Simulation summary

rhombohedral C2H3O3PPb [R-3] by r²SCAN+rVV10 → cell volume per atom 12.8 A^3/atom [expt.: volume 13.22 Å³/atom (296 K, diffraction)]
tetragonal cesium silver chloride (Cs2AgCl7) [I4/mmm] by r²SCAN+rVV10 → cell volume per atom 29.8 A^3/atom
Sc3Ru2In [P4/mmm] by r²SCAN → cell volume per atom 18.3 A^3/atom
BaAg2SnS4 [I222] by r²SCAN → cell volume per atom 25.4 A^3/atom [expt.: volume 24.78 Å³/atom (diffraction)]
Cs2SnAs2Te6 [P-3] by r²SCAN+rVV10 → cell volume per atom 39.2 A^3/atom
orthorhombic intermetallic TiMo2Cr2 [Cmcm] by r²SCAN → cell volume per atom 14.2 A^3/atom
trigonal strontium rhodium hafnium oxide (Sr4Rh2HfO9) [P321] by r²SCAN → cell volume per atom 13.8 A^3/atom
monoclinic strontium tin oxide (SrSnO3) [C2/c] by r²SCAN → cell volume per atom 15.2 A^3/atom [expt.: SrSnO3 (Pnma): volume 13.13 Å³/atom (diffraction)]
VPt9Zn2 [P4/mmm] by r²SCAN → cell volume per atom 14.7 A^3/atom
tetragonal intermetallic NbPd3Pt4 [I4/mmm] by r²SCAN → cell volume per atom 15.3 A^3/atom
orthorhombic CaZn2O10P2 [Pbcn] by r²SCAN → cell volume per atom 13.6 A^3/atom
trigonal rubidium thallium magnesium bromide (RbTlMgBr6) [P312] by r²SCAN+rVV10 → cell volume per atom 35.1 A^3/atom
orthorhombic potassium manganese hydride (K5MnH8) [Cmmm] by r²SCAN → cell volume per atom 20.5 A^3/atom
monoclinic strontium gallium silicide (Sr2GaSi) [P21/m] by r²SCAN → cell volume per atom 29.4 A^3/atom
tetragonal lanthanum palladium indium arsenide (La2Pd4InAs3) [P-4m2] by r²SCAN → cell volume per atom 20.3 A^3/atom
monoclinic potassium lead scandium chloride (KPb2ScCl8) [P2/m] by r²SCAN+rVV10 → cell volume per atom 29.7 A^3/atom
Sc2SbS [R3m] by r²SCAN → cell volume per atom 21.4 A^3/atom
tetragonal manganese platinum silicide (MnPt7Si2) [I4/mmm] by r²SCAN → cell volume per atom 15.3 A^3/atom
orthorhombic CuSbOTe [Pbcm] by r²SCAN → cell volume per atom 19.9 A^3/atom
orthorhombic gallium aluminum antimonide (GaAl4Sb5) [Imm2] by r²SCAN+rVV10 → cell volume per atom 29.0 A^3/atom
triclinic chromium tantalum oxide (CrTa2O6) [P-1] by r²SCAN+U → cell volume per atom 11.6 A^3/atom [expt.: CrTa2O6 (P21/c): volume 11.64 Å³/atom (diffraction)]
tetragonal thallium gold bromide (Tl2AuBr4) [P4/mmm] by r²SCAN+rVV10 → cell volume per atom 33.6 A^3/atom
tetragonal intermetallic WMnRh2 [I4/mmm] by r²SCAN → cell volume per atom 14.1 A^3/atom
cubic intermetallic LiLuCuAl [F-43m] by r²SCAN → cell volume per atom 16.1 A^3/atom